an optimally tuned hybrid with spin-orbit coupling predicts that In<sub>2</sub>ZnGeN<sub>4</sub> (I-4) has a calculated band gap of 1.5 eV.
DD-r2SCANH with spin-orbit coupling gives GaBeNS (Pca2<sub>1</sub>) a calculated band gap of 4.7 eV.
DFT-r2SCAN predicts that nickel orthosilicate (Fd-3m) has a calculated band gap of 2.6 eV.
HSE06+D3 predicts that HgAg<sub>2</sub>SiSe<sub>3</sub>S (Cm) has a calculated band gap of 1.2 eV.
HSE06+D3 gives Al4(P2S6)3 (C2) a calculated band gap of 3.2 eV.
DD-RSH-CAM with spin-orbit coupling predicts that tetragonal LaVO4 (I41/amd) has a calculated band gap of 6.2 eV. As measured, LaVO4 (P21/c) has an optical gap of 3.4 eV (roughly, from a Tauc plot that assumes an indirect gap, at room temperature, by diffuse reflectance, on a polycrystal).
DFT-r2SCAN predicts that Al2Ca2Dy2NiO11Sr2 (C2/m) (remark: 4f levels left out) has a calculated band gap of 2.2 eV.
G0W0 with spin-orbit coupling predicts that Ba<sub>3</sub>BO<sub>4</sub>F (I4/mcm) has a calculated band gap of 5.7 eV.
vdW-DF-cx gives ScSbO<sub>3</sub> (R-3) a calculated band gap of 3.0 eV.
DD-RSH-CAM gives α-AlF3 (R-3c) a calculated band gap of 15.5 eV. In experiments on it, the band gap is 11.0 eV (approximate value).
r2SCAN+U predicts that V<sub>3</sub>InO<sub>9</sub> (C2/c) has a calculated band gap of 3.1 eV.
DFT-HSE06 gives V<sub>2</sub>PbBaO<sub>7</sub> (P2<sub>1</sub>) a calculated band gap of 4.1 eV.